First-principles data

We ran SevenNet-l3i5 (machine-learned potential) on Pb2TeSeO6 (Pm, monoclinic) ([010] axis strained uniaxially by -1%) and found that its average volume per atom is 18 Å3/atom. When GaN (P63mc) is measured, the highest zone-centre phonon is 692 cm⁻¹ (300 K, inelastic x-ray scattering). When GaN is calculated with PBE (remark: without LO-TO splitting), the top zone-centre optical mode is 654 cm-1. In the lab, Ag2TeO3 (P21/c) shows a volume of 15.13 Å³/atom (diffraction). We ran PBEsol on Ag2TeO3 (C2/m, monoclinic) and found that its average volume per atom is 18 Å3/atom. We ran PET-MAD-S 1.6 (machine-learned potential) on Sr2TlAsI2 (P-6m2, hexagonal) and found that its formation energy per atom is -1.4 eV/atom.